First-principles data

[r²SCAN] Au2 Mg1 S4 Si1 (space group Pmn2_1): computed bandgap = 2.19 eV
[HSE06] Ag1 Mn1 Se2 (space group I-42d) (remark: not the ground state): computed bandgap = 0.00 eV
[GGA-PBEsol] Ge3 Nb1 Pt2 (space group Pm): computed bandgap = 0.00 eV
[LDA] zinc germanate (Zn2GeO4) (space group Imma): computed bandgap = 1.26 eV [experiment: Zn2GeO4 (willemite, R-3): band gap 4.6 eV]
[WC] Li3 Sb2 Y1 (space group P-3m1): computed bandgap = 0.00 eV
[HSE06] Cu2 Ni1 O2 (space group P-3m1): computed bandgap = 0.00 eV
[DD-r²SCANH] Al1 Ga1 O3 (space group Cmc2_1): computed bandgap = 6.62 eV [experiment: Al1 Ga1 O3 (alloy, R-3c): band gap 6.45 eV (film, XPS energy-loss onset)]
[r²SCAN-L] Mo1 Pt3 (space group P6_3/mmc): computed bandgap = 0.00 eV